First-principles data

HISS gives Fe substituting for Ga in hexagonal Hf4AuGaN2 (space group P-6m2) (1/4 substitution) a mean density of states in a window of roughly ±0.4 eV centred on EF of 0.263 states/eV per atom, a near-EF spin polarization of 3.17 %, a net magnetic moment of the simulation cell (spin only) of 2.773 μ_B and a maximum local spin moment of 3.143 μ_B.
HISS gives the (100) surface of tetragonal RbCl2 (space group I4/mmm) (d_slab = 11.2 Å) a computed electronic band gap of 4.09 eV.
r2SCAN meta-GGA gives orthorhombic SrZnOTe (space group Cmc21) an enthalpy of formation of -1.79 eV per atom.
DFT-LDA gives hexagonal BaPt (space group P63/mmc) an enthalpy of formation of -0.74 eV per atom.
HSE06 hybrid DFT predicts that a neutral Br monovacancy (site 1 of 2) in rhombohedral K2SrSnBr6 (space group R3) (30 atoms/cell) has a mean radial shift ⟨Δr⟩ of the defect's first neighbours (negative if inward) of -0.001 Å and a maximum change in position of a host atom of 0.428 Å.
HSE06 hybrid DFT predicts that the (110) surface of tetragonal MgFe4Rh5 (space group P4/mmm) (d_slab = 8.4 Å) has a mean density of states in a window of roughly ±0.2 eV centred on EF of 0.273 states/eV per atom, a near-EF spin polarization of -38.14 % and a maximum local spin moment of 3.658 μ_B.
r2SCAN meta-GGA gives the (10-10) surface of trigonal LaScPd2Ga2 (space group P-3m1) (d_slab = 15.4 Å) an E_vac − EF of 4.25 eV.
HSE06 hybrid DFT predicts that trigonal Ru5Co3 (space group P3m1) has a mean density of states in a window of roughly ±0.2 eV centred on EF of 0.527 states/eV per atom, a near-EF spin polarization of -17.25 % and a maximum local spin moment of 2.171 μ_B.
PET-OMat-S (machine-learned potential) predicts that hexagonal Nb2Mn3Al (space group P63/mmc) has a Voigt–Reuss–Hill shear modulus of 82.80 GPa, a VRH-averaged elastic modulus E of 214.8 GPa, an elastic modulus C11 of 289.4 GPa, an elastic modulus C12 of 136.7 GPa, an elastic modulus C13 of 103.7 GPa and an elastic modulus C33 of 321.0 GPa.
DFT (PBEsol) gives a (110) film of HgTl (about 11 Å thick, with Zn for the outermost Hg) an E_vac − EF of 3.82 eV.
DFT (PBEsol) predicts that the (110) surface of orthorhombic Ag2In3Bi (space group Fmm2) (d_slab = 4.9 Å) has a surface energy per unit area of 0.56 J/m².
r2SCAN meta-GGA gives a neutral Pd vacancy (next to 4 Bi and 8 Pd) in MnPd6Bi (space group P4/mmm) (32-atom cell, from the pure elements) a formation energy E_f of 0.58 eV.
HSE06 hybrid DFT gives rhombohedral ZnCr2SnO6 (space group R3) a computed widest DOS gap near the Fermi level EF of 3.992 eV, a computed HOMO-LUMO energy gap ΔEHL of 3.992 eV and a maximum local spin moment of 2.628 μ_B.
Experiment gives ZnP2 (P43212) a volume of 19.82 Å³/atom (diffraction). DFT (PBEsol) gives ZnP2 (space group Pna21) a volume of 19.4 Å³ per atom.
r2SCAN meta-GGA predicts that Si substituting for C in rhombohedral MgHf2C (space group R3m) (1/7 substitution) has a unit-cell parameter a of 3.334 Å, a c-axis lattice parameter of 23.54 Å, a ⟨d⟩ from the doped site to its 6 NNs of 2.491 Å and a ΔV_atom/V_atom of 3.550 %.
r2SCAN+rVV10 predicts that the (111) surface of cubic Cs2ThCl6 (space group Fm-3m) (d_slab = 6.2 Å) has a surface energy per unit area of 0.13 J/m².